## SrPdAuAs2 (P4/nmm, #129)
r2SCAN+rVV10 results
cell volume per atom: 20.6 Å³/atom

## lithium antimonate (LiSbO3) (R-3c, #167)
hybrid DFT (HSE06) results
cell volume per atom: 10.3 Å³/atom
measured: LiSbO3 (Pnna): volume = 10.78 Å³/atom (diffraction)

## ZrSiGe (Pm, #6)
DFT-PBEsol results
cell volume per atom: 17.0 Å³/atom

## RaAg2SiS4 (I222)
DFT (r2SCAN) results
cell volume per atom: 24.1 Å³/atom

## PbBiSbO6 (P312)
SCAN results
cell volume per atom: 15.3 Å³/atom

## BeCd4S2Te3 (Cm, #8)
PET-OMat-S (machine-learned potential) results
cell volume per atom: 29.3 Å³/atom

## PdAg5 (Cmmm, #65)
EAM (force field) results
cell volume per atom: 16.6 Å³/atom

## ZrGa2Al (I-4m2, #119)
DFT-PBEsol results
cell volume per atom: 17.0 Å³/atom

## TaMoO4 (I41md, #109)
PET-OMat-S (machine-learned potential) results
remark: doubtful: it relaxed to a cell whose proportions differ from the given one's by over 8%
cell volume per atom: 12.4 Å³/atom

## Mo2Ir3Co3 (Amm2, #38)
PET-OMat-S (machine-learned potential) results
cell volume per atom: 13.3 Å³/atom

## TiPt2Zn2 (C2/m)
SevenNet-l3i5 (machine-learned potential) results
cell volume per atom: 15.0 Å³/atom

## ScZrFeSiGe (Cm)
DFT-PBEsol results
cell volume per atom: 16.0 Å³/atom